Computed values

With r2SCAN meta-GGA, we obtain for orthorhombic strontium indium oxide (SrIn2O4) (Pnma) a volume of 13 Å³/atom. In experiments on SrIn2O4 (Pnma), the volume is 13.10 Å³/atom (diffraction).

Calculations on trigonal ordered In0.25Al0.75As0.25Sb0.75 (P3m1) with GGA-PBEsol yield a volume of 29 Å³/atom.

With r2SCAN meta-GGA, we obtain for trigonal BaBi2O6 (P-31m) a bulk modulus of 77 GPa.

With r2SCAN meta-GGA, we obtain for monoclinic Mo10TaTi (C2/m) a volume of 16 Å³/atom.

With HISS, we obtain for orthorhombic CuTi5 (Cmmm) a lowest optical phonon at the zone centre (negative if imaginary) of 109.1 cm⁻¹.

With r2SCAN meta-GGA, we obtain for wolframite-type ScTaO4 (P2/c) (+1.5% biaxial strain in the (010) plane, other dimensions held) a lowest optical phonon at the zone centre (negative if imaginary) of 109.7 cm⁻¹.

Calculations on rhombohedral CuFe2IO6 (R3) with r2SCAN meta-GGA yield a net magnetic moment of 0.0 μB/atom.

Calculations on monoclinic ordered HgAl0.5Ga1.5Se2 (Cm) with DD-RSH-CAM (remark: doubtful: the cells may differ in a second way, such as a distortion that only some of them made, so their differences needn't come from the stated change) yield a calculated band gap of 1.9 eV.